{"compound": "RuCuAl4", "space_group": "#97", "method": "PET-OMat-S (machine-learned potential)", "remark": "doubtful: the cell is unstable against strain in DFT", "shear modulus (Hill average) [GPa]": 30.12, "Young's modulus (Hill average) [GPa]": 79.80, "elastic constant C11 [GPa]": 113.2, "elastic constant C12 [GPa]": 105.6, "elastic constant C13 [GPa]": 24.94, "elastic constant C33 [GPa]": 149.6}
{"compound": "ordered Sn0.5625Si0.4375", "space_group": "#35", "method": "PET-OMAD-S (machine-learned potential)", "shear modulus (Hill average) [GPa]": 22.94, "Young's modulus (Hill average) [GPa]": 60.45, "Poisson's ratio (Hill average)": 0.318, "Vickers hardness (empirical estimate) [GPa]": 3.464}
{"compound": "ordered BiSbS1.5Te1.5", "space_group": "#8", "method": "PET-OMAD-S+D3(BJ) (machine-learned potential)", "shear modulus (Hill average) [GPa]": 12.38, "Young's modulus (Hill average) [GPa]": 33.65, "Poisson's ratio (Hill average)": 0.359, "longitudinal speed of sound in a polycrystal [km/s]": 2.792, "transverse speed of sound in a polycrystal [km/s]": 1.308, "elastic Debye temperature [K]": 147.7}
{"compound": "In2GaB3N3P3", "space_group": "P31m", "method": "PET-MAD-S 1.6 (machine-learned potential)", "shear modulus (Hill average) [GPa]": 74.43, "Young's modulus (Hill average) [GPa]": 190.7, "highest zone-centre vibration of the computed cell [cm⁻¹]": 874.0, "energy of mixing from InBNP and GaBNP in the P3m1 structure [meV/atom]": -2.785}
{"compound": "FeMoSi2", "space_group": "P21", "method": "MACE-MPA-0 (machine-learned potential)", "shear modulus (Hill average) [GPa]": 89.35, "Young's modulus (Hill average) [GPa]": 228.4, "Poisson's ratio (Hill average)": 0.278, "longitudinal speed of sound in a polycrystal [km/s]": 6.617, "transverse speed of sound in a polycrystal [km/s]": 3.668, "elastic Debye temperature [K]": 517.4}
{"compound": "zinc blende AlAs", "space_group": "#216", "method": "GFN1-xTB (tight binding)", "shear modulus (Hill average) [GPa]": 27.48, "Young's modulus (Hill average) [GPa]": 72.56, "elastic constant C11 [GPa]": 90.25, "elastic constant C12 [GPa]": 55.74, "elastic constant C44 [GPa]": 37.54, "Poisson's ratio (Hill average)": 0.320, "expt.": "shear modulus = 44 GPa, Young's modulus = 116 GPa, C11 = 120.2 GPa, C12 = 57.2 GPa (zinc blende, 300 K), C44 = 57.2 GPa (zinc blende, 300 K), Poisson's ratio = 0.3 (zincblende)"}
{"compound": "cubic BaZrO3", "method": "DFT-PBEsol", "shear modulus (Hill average) [GPa]": 100.3, "Young's modulus (Hill average) [GPa]": 249.1, "elastic constant C11 [GPa]": 319.8, "elastic constant C12 [GPa]": 81.43, "elastic constant C44 [GPa]": 89.35, "Poisson's ratio (Hill average)": 0.242, "expt.": "shear modulus = 103 GPa, Young's modulus = 240.5 GPa (polycrystal, 96% dense, 298 K), Poisson's ratio = 0.31"}
{"compound": "CuAgAl2S4", "space_group": "#82", "method": "PET-OMat-S (machine-learned potential)", "shear modulus (Hill average) [GPa]": 26.09, "Young's modulus (Hill average) [GPa]": 69.91, "highest zone-centre vibration of the computed cell [cm⁻¹]": 433.1, "Poisson's ratio (Hill average)": 0.340, "longitudinal speed of sound in a polycrystal [km/s]": 5.426, "transverse speed of sound in a polycrystal [km/s]": 2.673}
{"compound": "ordered Sn0.5Ge0.5", "space_group": "#216", "method": "GFN1-xTB (tight binding)", "shear modulus (Hill average) [GPa]": 22.64, "Young's modulus (Hill average) [GPa]": 60.86, "elastic constant C11 [GPa]": 86.52, "elastic constant C12 [GPa]": 54.39, "elastic constant C44 [GPa]": 28.49}
{"compound": "ordered NiGe0.5Si0.5", "space_group": "#11", "method": "PET-OMat-S (machine-learned potential)", "shear modulus (Hill average) [GPa]": 55.37, "Young's modulus (Hill average) [GPa]": 147.4, "Poisson's ratio (Hill average)": 0.331, "longitudinal speed of sound in a polycrystal [km/s]": 5.591, "transverse speed of sound in a polycrystal [km/s]": 2.808, "elastic Debye temperature [K]": 399.8}
{"compound": "Ru2Co3Rh", "space_group": "P3m1", "method": "PET-OMat-S (machine-learned potential)", "shear modulus (Hill average) [GPa]": 122.2, "Young's modulus (Hill average) [GPa]": 305.2, "highest zone-centre vibration of the computed cell [cm⁻¹]": 252.6}
{"compound": "FePdPb4", "space_group": "#97", "method": "PET-OMat-S (machine-learned potential)", "shear modulus (Hill average) [GPa]": 22.91, "Young's modulus (Hill average) [GPa]": 58.23, "elastic constant C11 [GPa]": 73.51, "elastic constant C12 [GPa]": 16.31, "elastic constant C13 [GPa]": 30.43, "elastic constant C33 [GPa]": 84.72}